Calculated properties

According to PET-MAD-S 1.6 (machine-learned potential), cubic Y₄P₂S₃ (P4̄3m, no. 215) has an atomic volume of 29.6 Å³ per atom.
At the r2SCAN+D3(BJ)-ATM level, M-YNbO₄ shows an atomic volume of 12.2 Å³ per atom. Experiment gives YNbO4 (C2/c) a volume of 12.22 Å³/atom (diffraction).
At the RPBE level, TiNiSi2 (Pmmn) shows an atomic volume of 13.7 Å³ per atom.
According to PBEsol, orthorhombic RuVO₄ (Cmmm, no. 65) has an atomic volume of 9.9 Å³ per atom.
At the LDA level, SnSi2Ge3 (P3m1) shows an atomic volume of 23.0 Å³ per atom.
According to rigid-ion Morse (force field), monoclinic ordered Sn₀.₅Ge₀.₅O₂ (P2₁/m, no. 11) (remark: doubtful) has an atomic volume of 11.7 Å³ per atom.
At the PET-OMat-S (machine-learned potential) level, CdZnSe2 (R3m) shows an atomic volume of 26.7 Å³ per atom.
According to MACE-MPA-0 (machine-learned potential), triclinic Al₅SbP₃As (P1, no. 1) has an atomic volume of 22.7 Å³ per atom.
According to r²SCAN, wurtzite HgTe (P6₃mc, no. 186) has an atomic volume of 35.6 Å³ per atom. Experimentally, HgTe (F-43m) has a volume of 34.01 Å³/atom (diffraction).
According to LDA, orthorhombic Pd₅PtGe₃ (Amm2, no. 38) has an atomic volume of 14.5 Å³ per atom.
According to PBEsol, rhombohedral ordered Hg₀.₈Zn₀.₂Te (R3m, no. 160) has an atomic volume of 33.3 Å³ per atom.
At the PBE level, tetragonal Bi₂O₂Se (I4/mmm, no. 139) shows an atomic volume of 19.1 Å³ per atom. Experimentally, Bi2O2Se (I4/mmm) has a volume of 18.49 Å³/atom (diffraction).
At the r²SCAN level, orthorhombic LaTaO₄ shows an atomic volume of 13.7 Å³ per atom. As measured, LaTaO4 (Cmc21) has a volume of 13.63 Å³/atom (diffraction).
According to PET-OMat-S (machine-learned potential), orthorhombic FeSb₂ (Pnnm, no. 58) has an atomic volume of 20.4 Å³ per atom. Experimentally, it has a volume of 20.94 Å³/atom (diffraction).
At the PBE level, ferroelectric LiNbO3 (R3c) shows an atomic volume of 10.9 Å³ per atom. In experiments on it, the volume is 10.62 Å³/atom (293 K, diffraction).
According to SevenNet-0 (machine-learned potential), tetragonal SrFe₂As₂ (I4/mmm, no. 139) has an atomic volume of 18.4 Å³ per atom. In experiments on SrFe2As2 (I4/mmm), the volume is 19.04 Å³/atom (diffraction).